First-principles data

Within PET-MAD-S 1.6 (machine-learned potential), trigonal RhHgTlI$_6$ [P312] is found to have a cell volume per atom of 40.1 A^3/atom.

orthorhombic Hg$_3$Se$_2$Te [C222] was studied in Stillinger-Weber (force field), where its cell volume per atom equals 29.9 A^3/atom.

Within DFT-PBEsol, AgLi2PS4 [I-42m] is found to have a cell volume per atom of 19.4 A^3/atom.

Within WC, rhombohedral ordered Ba$_{0.5}$Sr$_{0.5}$Te [R3m] is found to have a cell volume per atom of 39.1 A^3/atom.

triclinic AlGaZnSeTe$_3$ [P1] was studied in DFT-PBEsol, where its cell volume per atom equals 28.3 A^3/atom.

Within SevenNet-0 (machine-learned potential), hexagonal NiCoP is found to have a cell volume per atom of 10.8 A^3/atom.

Within rVV10, trigonal MoTaS$_3$Te [P3m1] (-2% (0001) biaxial strain) is found to have a cell volume per atom of 20.6 A^3/atom.

LaWO4 [Cmmm] was studied in MACE-MPA-0 (machine-learned potential), where its cell volume per atom equals 15.0 A^3/atom.

Within PET-MAD-S 1.6+D3(BJ) (machine-learned potential), rhombohedral GaIn$_3$Te$_2$Se$_2$ [R3m] is found to have a cell volume per atom of 30.9 A^3/atom.

rhombohedral IGZO (InGaZnO$_4$) [R3m] (-2% (0001) biaxial strain) was studied in PET-OMat-S (machine-learned potential), where its cell volume per atom equals 11.9 A^3/atom.

Li2LaAgI6 [P-3m1] was studied in vdW-DF3-opt1, where its cell volume per atom equals 50.1 A^3/atom.

orthorhombic BSeCl [Amm2] (+2% axial strain in the [010] direction) was studied in DFT (LDA), where its cell volume per atom equals 22.9 A^3/atom.

rhombohedral ordered BeS$_{0.2}$Te$_{0.8}$ [R3m] (+2% (10$\bar{1}$0) biaxial strain) was studied in GFN1-xTB (tight binding), where its cell volume per atom equals 20.8 A^3/atom.

B2 iron monosilicide (-2% (110) biaxial strain) was studied in TM, where its cell volume per atom equals 9.9 A^3/atom.

Within hybrid DFT (HSE06), tetragonal SnCuNi$_2$ [I4/mmm] (-2% (001) biaxial strain) (remark: doubtful: it relaxed to a cell whose proportions differ from the given one's by over 8%) is found to have a cell volume per atom of 13.0 A^3/atom. Experimentally, unstrained SnCuNi2 (Fm-3m) has a volume of 13.05 Å³/atom (diffraction).

monoclinic La$_6$AsP$_2$Sb$_3$ [C2/m] was studied in DFT-PBEsol, where its cell volume per atom equals 30.3 A^3/atom.